First-principles data

1. Ti$_2$InGe (space group P4/mmm, no. 123): PBEsol+DMFT largest screened d-shell local moment in the paramagnetic phase 0.139 Bohr magnetons, largest instantaneous d-shell moment m$_{inst}$ 1.630 Bohr magnetons, quasiparticle mass renormalisation 1.213
2. monteponite (CdO): optB88-vdW cell volume per atom 13 Å^3/atom; vs observed: volume 12.94 Å³/atom (diffraction)
3. SrAu$_3$Ni$_2$ (space group P6/mmm, no. 191): PBEsol+SOC net magnetization 0.0 μB/atom
4. BaLa$_2$O$_2$ (space group I4/mmm, no. 139): PBEsol E$_f$ -2.3 eV atom⁻¹
5. SrFeAlSe$_4$ (space group P4/nbm, no. 125): HSE06 E$_f$ -1.2 eV atom⁻¹
6. IrCoNi2Al4 (space group I4mm): LDA cell volume per atom 12 Å^3/atom
7. Cs$_2$CaCd$_2$Te$_4$ (space group C2/m, no. 12): r2SCAN lattice parameter a 17.55 Å, unit-cell parameter b 4.660 Å, c lattice constant 9.024 Å, density 4.931 g cm⁻³, average nearest-neighbour interatomic distance 3.104 Å, ∠(a, c) of the conventional cell 108.2 degrees
8. Zr$_3$NbAl$_2$C$_2$ (space group P3m1, no. 156): PBEsol electronic density of states near the Fermi level (within about 0.4 eV) 0.404 states/eV per atom
9. Hf$_5$ZrGa$_2$O$_2$ (space group Amm2, no. 38): r2SCAN+D3(BJ)-ATM electronic density of states near the Fermi level (within about 0.2 eV) 0.453 states/eV per atom
10. Zn$_2$V$_3$MnO$_8$ (space group R-3m, no. 166), -1.5% equibiaxial strain in (0001): PBEsol net magnetization 0.7 μB/atom
11. Cs2AgSnBr5Cl (space group I4mm): LDA cell volume per atom 31 Å^3/atom
12. NbI$_5$ (space group P-1, no. 2), at 6 gigapascals: rev-vdW-DF2 cell volume per atom 31 Å^3/atom; vs observed: NbI5 (P-1) at ambient pressure: volume 37.95 Å³/atom (diffraction)